When Rb2SnClI5 (I4mm) is calculated with PBE, the formation enthalpy is -1.12 eV/atom.
When rock-salt titanium monocarbide (Fm3̄m) is calculated with BLYP, the formation enthalpy is -0.97 eV/atom. When it is measured, the formation enthalpy is -183.8 kJ/mol, or -0.9525 eV/atom (face-centred cubic, 298 K).
When orthorhombic germanium(II) sulfide (Pnma) is calculated with PBEsol (remark: doubtful: it includes the strain energy of another functional's geometry), the formation enthalpy is -0.32 eV/atom. Experimentally, it has a formation enthalpy of -69 kJ/mol (orthorhombic).
We ran PET-MAD-S 1.6 (machine-learned potential) on ordered Al₀.₅Ga₀.₅P (Cm) and found that its formation enthalpy is -0.63 eV/atom.
When WMo₂Si₆ (C222) is calculated with PBE (remark: doubtful: it includes the strain energy of another functional's geometry), the formation enthalpy is -0.41 eV/atom.
When ordered Sc₀.₆Al₀.₄N (C2/m) is calculated with PBE (remark: doubtful: it includes the strain energy of another functional's geometry), the formation enthalpy is -1.76 eV/atom.
We ran optB88-vdW on VNiSi (F-43m) (remark: doubtful: it includes the strain energy of another functional's geometry) and found that its formation enthalpy is -0.29 eV/atom.
We ran SCAN on ordered Ta₀.₅Nb₀.₅C (P6̄m2) (remark: doubtful: it includes the strain energy of another functional's geometry) and found that its formation enthalpy is -0.52 eV/atom.
We ran PET-MAD-S 1.6+D3(BJ) (machine-learned potential) on Al₂B₃As₄P (Cm) and found that its formation enthalpy is -0.16 eV/atom.
When KHg₂ (Imma) is calculated with MACE-MPA-0 (machine-learned potential), the formation enthalpy is -0.28 eV/atom. Experimentally, it has a formation enthalpy of -18.5 kcal/mol (orthorhombic, 298 K).
We ran PET-OMAD-S (machine-learned potential) on ordered Ge₀.₇₅Si₀.₂₅ (Cm) and found that its formation enthalpy is 0.01 eV/atom.
We ran PBE on KSn₂Cl₅ (I4/mcm) and found that its formation enthalpy is -1.31 eV/atom.
When a 2D sheet of ZrSe₃ (zirconium triselenide) is calculated with r²SCAN, the formation enthalpy is -1.22 eV/atom.
When IrRuSe4 (P21/c) is calculated with SCAN (remark: doubtful: it includes the strain energy of another functional's geometry), the formation enthalpy is -0.36 eV/atom.
We ran RPBE+D3 on ordered MgSi₀.₅Ge₀.₅O₃ (R3) (remark: doubtful: it includes the strain energy of another functional's geometry) and found that its formation enthalpy is -2.29 eV/atom.
We ran PBE on a 2D sheet of ordered HfPtSe₀.₅S₁.₅Te₂ and found that its formation enthalpy is -0.71 eV/atom.
We ran PBEsol on MnAu₂ (I4/mmm) and found that its formation enthalpy is -0.07 eV/atom.
When NaTlGeF6 (F-43m) is calculated with PBEsol, the formation enthalpy is -2.46 eV/atom.
When Fe2SnGe (P-6m2) is calculated with vdW-DF-C09 (remark: doubtful: it includes the strain energy of another functional's geometry), the formation enthalpy is 0.02 eV/atom.
When SrSi2 (P4132) is calculated with r²SCAN, the formation enthalpy is -0.42 eV/atom. In experiments on SrSi2 (I41/amd), the formation enthalpy is -120.9 kJ/mol, or -0.4177 eV/atom (298 K, Knudsen effusion mass spectrometry and weight loss).
We ran RPBE on Li₂ZnGe₂O₆ (P2) and found that its formation enthalpy is -1.65 eV/atom.
When Ta₂S₅ (Pmmn) is calculated with PBEsol, the formation enthalpy is -0.68 eV/atom.
We ran optB86b-vdW on TiTaSi₄ (Amm2) (remark: doubtful: it includes the strain energy of another functional's geometry) and found that its formation enthalpy is -0.42 eV/atom.
We ran PET-OMat-S (machine-learned potential) on Li₉Si₄ (P6₃/mmc) and found that its formation enthalpy is -0.25 eV/atom.